DFT results

monoclinic SrGaTaO5 (C2/c)
functional: DFT-r2SCAN
mean electron effective mass: 0.73 m_e

MgAgAlTe3 (Cm)
functional: M05-2X
calculated band gap: 3.97 eV

Sr2ZrPdO6 (Fm-3m)
functional: mBEEF
calculated band gap: 1.90 eV

R-Nb2O5
functional: rVV10
mean electron effective mass: 0.66 m_e
observed: Nb2O5 (phase not stated): electron mass = 3 m_e (density-of-states)

Fe2Pd3Pt2Ni (Pmm2)
functional: DFT-PBEsol
net magnetic moment: 0.96 μB/atom

monoclinic Cd5Hg2STe6 (Cm), +2.4% biaxial strain in the (001) plane
functional: Stillinger-Weber (force field)
volume: 33.3 Å³/atom

Ni3Pd2Al (C2/m)
functional: EAM (force field)
remark: without LO-TO splitting
highest zone-center phonon frequency: 288 cm-1

monoclinic C3H8ClNO4 (P2_1/c), at 3 GPa
functional: HSE06+D3
volume: 8.0 Å³/atom
observed: C3H8ClNO4 (P21/c) at ambient pressure: volume = 9.71 Å³/atom (293 K, diffraction)